Calculated properties

Cu2Sb-type diiron arsenide / PBE / cell volume per atom: 13.0 Å³/atom; vs experiment: volume 13.10 Å³/atom (diffraction)
CaCO3 in Pnma / PET-OMAD-S (machine-learned potential) / cell volume per atom: 12.3 Å³/atom; vs experiment: volume 11.35 Å³/atom (diffraction)
Cu4TlSe3 in P4/mmm / PET-OMAD-S (machine-learned potential) / cell volume per atom: 18.6 Å³/atom
AsB3O6 in C2 / SevenNet-l3i5 (machine-learned potential) / cell volume per atom: 11.3 Å³/atom
SnWO5 in Pmn21, -4.5% biaxial strain in the (010) plane / r2SCAN / cell volume per atom: 13.1 Å³/atom
Al2Ga2P3As in Pm, +3.6% axial strain in the [100] direction / GFN1-xTB (tight binding) / cell volume per atom: 22.5 Å³/atom
ordered Sn0.5Ge0.5O2 in Cmmm, (001) biaxial strain, ε = -2% / CHGNet 0.3.0 (machine-learned potential) / cell volume per atom: 10.9 Å³/atom
high quartz (silicon dioxide), +3% axial strain in the [0001] direction / PBEsol / cell volume per atom: 14.1 Å³/atom; vs experiment: unstrained SiO2 (P6222): volume 13.23 Å³/atom (diffraction)